Simulation summary

formula	symmetry	system	lab value	functional	remark	volume per atom [A^3/atom]
ordered In0.75Ga0.25Te0.25Se0.75	No. 6	Pm-ordered, unlike-pair fraction 33%	-	PET-OMAD-S+D3(BJ) (machine-learned potential)	-	27
Cd5Zn2S6Se	R3m	-3% uniaxial strain along [0001]	-	r²SCAN	-	24
AgCrP2S6	P2/c	-2.4% uniaxial strain along [001]	unstrained AgCrP2S6 (P2/c): volume 20.25 Å³/atom (293 K, diffraction)	r²SCAN+rVV10	not the ground state	20
Ge2Ga2S5	No. 164	-	-	r²SCAN+rVV10	-	19
In2Ti6N	No. 164	pressurized to 4.5 GPa	-	PET-OMat-S (machine-learned potential)	-	16
LiO2Br	P42/ncm	-	-	rev-vdW-DF2	-	14
AlCo7	No. 225	-	-	AM05	-	10
GaAu5P	No. 123	-	-	HSE	-	18
AlB2-type CrB2	-	+0.5% uniaxial deformation along [0001]	unstrained CrB2 (P6/mmm): volume 7.82 Å³/atom (diffraction)	GGA-PBEsol	-	7
RhBaO6Cl	No. 149	-	-	vdW-DF	-	15
Al4CuZnO8	No. 216	-	-	GGA-PBEsol	-	9
ordered GaTe0.5S0.5	No. 156	P3m1-ordered, unlike-pair fraction 17%	-	MACE-MPA-0+D3(BJ) (machine-learned potential)	-	25